First-principles data

When rubidium tungsten iodide (Rb2WI6) (Fm-3m, cubic) is calculated with PBEsol (remark: without LO-TO splitting), the maximum zone-center phonon frequency (no LO-TO splitting) is 170 1/cm. When zirconium molybdenum hydride (ZrMoH) (Amm2, orthorhombic) is calculated with PET-OMat-S (machine-learned potential) (remark: without LO-TO splitting), the maximum zone-center phonon frequency (no LO-TO splitting) is 1515 1/cm. We ran EAM (force field) on Co5Al2Cu (P3m1) (remark: without LO-TO splitting) and found that its maximum zone-center phonon frequency (no LO-TO splitting) is 318 1/cm. We ran PBEsol on zinc oxide (ZnO) (P42/mnm, tetragonal) (remark: without LO-TO splitting) and found that its maximum zone-center phonon frequency (no LO-TO splitting) is 572 1/cm. As measured, ZnO (P63mc) has a highest zone-centre phonon of 552 cm⁻¹ (the silent B1 mode, at 10 K, by inelastic neutron scattering, on a single crystal). When vanadium tungsten oxide (VWO5) (I4mm, tetragonal) is calculated with MACE-MPA-0 (machine-learned potential) (remark: without LO-TO splitting), the maximum zone-center phonon frequency (no LO-TO splitting) is 914 1/cm. When Ti2CSn MAX phase (ε_biax = +0.8% in the (0001) plane) is calculated with PBEsol (remark: without LO-TO splitting), the maximum zone-center phonon frequency (no LO-TO splitting) is 618 1/cm. When strontium hafnium tantalum oxide (Sr2HfTaO6) (P4/mcc, tetragonal) is calculated with MACE-MPA-0 (machine-learned potential) (remark: without LO-TO splitting), the maximum zone-center phonon frequency (no LO-TO splitting) is 724 1/cm. When B2 In2 P3 Sb1 (Cmm2, orthorhombic) is calculated with PET-OMAD-S (machine-learned potential) (remark: without LO-TO splitting), the maximum zone-center phonon frequency (no LO-TO splitting) is 683 1/cm. We ran PBE on NbAl5 (P6322) (remark: without LO-TO splitting) and found that its maximum zone-center phonon frequency (no LO-TO splitting) is 359 1/cm. We ran GFN1-xTB (tight binding) on gallium aluminum indium nitride (Ga3AlIn2N6) (P31m, trigonal) (remark: without LO-TO splitting) and found that its maximum zone-center phonon frequency (no LO-TO splitting) is 521 1/cm. We ran PET-MAD-S 1.6 (machine-learned potential) on sodium scandium arsenide (Na3ScAs2) (Cmmm, orthorhombic) (remark: doubtful: it relaxed to a cell whose proportions differ from the given one's by over 8%; without LO-TO splitting) and found that its maximum zone-center phonon frequency (no LO-TO splitting) is 249 1/cm. We ran LDA on β-Li3N (remark: without LO-TO splitting) and found that its maximum zone-center phonon frequency (no LO-TO splitting) is 640 1/cm. When w-BN (P63mc) is calculated with SevenNet-l3i5 (machine-learned potential) (remark: without LO-TO splitting), the maximum zone-center phonon frequency (no LO-TO splitting) is 1203 1/cm. In the lab, BN (hexagonal, P63/mmc) shows a highest zone-centre phonon of 1370 cm⁻¹ (Lorentz oscillator parameters from literature infrared data). We ran Tersoff (force field) on Ge7 Si1 (Pmm2, orthorhombic) (ε_biax = -1.5% in the (100) plane) (remark: without LO-TO splitting) and found that its maximum zone-center phonon frequency (no LO-TO splitting) is 439 1/cm. When Ge1 S1 Se1 (P3m1, trigonal) is calculated with PET-OMat-S+D3(BJ) (machine-learned potential) (remark: without LO-TO splitting), the maximum zone-center phonon frequency (no LO-TO splitting) is 348 1/cm. When Fe2PtNi9 (P4/mmm) is calculated with MACE-MPA-0 (machine-learned potential) (remark: without LO-TO splitting), the maximum zone-center phonon frequency (no LO-TO splitting) is 257 1/cm. When hcp Co (P63/mmc, hexagonal) is calculated with vdW-DF (remark: without LO-TO splitting), the maximum zone-center phonon frequency (no LO-TO splitting) is 197 1/cm. When CdZnSeTe (P3m1) (+0.8% uniaxial strain along [11-20]) is calculated with Stillinger-Weber (force field) (remark: without LO-TO splitting), the maximum zone-center phonon frequency (no LO-TO splitting) is 297 1/cm. When the Ti-Ta-Ru-Co compound TiTaRuCo (P4mm, tetragonal) is calculated with PBE (remark: without LO-TO splitting), the maximum zone-center phonon frequency (no LO-TO splitting) is 289 1/cm. We ran PET-OMAD-S (machine-learned potential) on Ge2 Mo1 Si2 Ti1 (C2, monoclinic) (remark: without LO-TO splitting) and found that its maximum zone-center phonon frequency (no LO-TO splitting) is 386 1/cm. When Cd1 Cu4 Mg1 S8 Sn2 (P-42m, tetragonal) is calculated with PET-OMat-S (machine-learned potential) (remark: without LO-TO splitting), the maximum zone-center phonon frequency (no LO-TO splitting) is 353 1/cm. When Cs2 F3 Ga1 I3 Tl1 (R3m, rhombohedral) is calculated with PET-MAD-S 1.6 (machine-learned potential) (remark: without LO-TO splitting), the maximum zone-center phonon frequency (no LO-TO splitting) is 353 1/cm. We ran PBEsol on ZrTaC2 (P4/mmm) (+6.75% shear strain between [001] and [110]) (remark: without LO-TO splitting) and found that its maximum zone-center phonon frequency (no LO-TO splitting) is 640 1/cm. When CaCl2 (R-3m) is calculated with r²SCAN+D3(BJ)-ATM (remark: without LO-TO splitting), the maximum zone-center phonon frequency (no LO-TO splitting) is 237 1/cm. We ran MACE-MPA-0 (machine-learned potential) on the Co-Pd-Mn compound CoPdMn (P-3m1, trigonal) (remark: not the ground state; without LO-TO splitting) and found that its maximum zone-center phonon frequency (no LO-TO splitting) is 204 1/cm. We ran MACE-MPA-0 (machine-learned potential) on CaSc2ZrO6 (P21/c) (remark: without LO-TO splitting) and found that its maximum zone-center phonon frequency (no LO-TO splitting) is 720 1/cm. We ran PBEsol on rock-salt ZrC (Fm-3m) (remark: without LO-TO splitting) and found that its maximum zone-center phonon frequency (no LO-TO splitting) is 440 1/cm. Measurements on it find a zone-centre TO phonon of 13 THz, or 434 cm⁻¹ (zone-centre optical mode, TO and LO not distinguished). We ran PBEsol on gallium aluminum nitride (GaAl2N3) (P3m1, trigonal) (remark: without LO-TO splitting) and found that its maximum zone-center phonon frequency (no LO-TO splitting) is 823 1/cm. When Mg2SSe (P3m1) is calculated with PET-OMat-S (machine-learned potential) (remark: without LO-TO splitting), the maximum zone-center phonon frequency (no LO-TO splitting) is 320 1/cm. We ran MACE-MPA-0 (machine-learned potential) on rock-salt PbSe (Fm-3m, cubic) (remark: without LO-TO splitting) and found that its maximum zone-center phonon frequency (no LO-TO splitting) is 41 1/cm. In experiments on PbSe (Fm-3m), the zone-centre TO phonon is 44 cm⁻¹ (300 K). When Ge4 Si1 Ta3 (P-43m, cubic) is calculated with PET-OMat-S (machine-learned potential) (remark: without LO-TO splitting), the maximum zone-center phonon frequency (no LO-TO splitting) is 306 1/cm. We ran SevenNet-l3i5 (machine-learned potential) on the Mn-Fe-Ni compound MnFe2Ni9 (P4/mmm, tetragonal) (remark: without LO-TO splitting) and found that its maximum zone-center phonon frequency (no LO-TO splitting) is 273 1/cm.